1. tetragonal YbMn2Ge2 in #139, under biaxial strain of -1.6% in the (001) plane: DFT (r2SCAN) (remark: not the ground state; 4f moments left out) DOS spin polarization near E_F -0.44 %, largest single-site spin moment (m_max) 3.799 μ_B, ΔE vs. the undeformed cell 4.344 meV atom⁻¹, average of the two in-plane principal stresses (tension taken as positive) -2.194 GPa; vs measured: YbMn2Ge2 (I4/mmm): ordered moment = 3.03 μB (for Mn, at 10 K, by neutron diffraction, on a powder)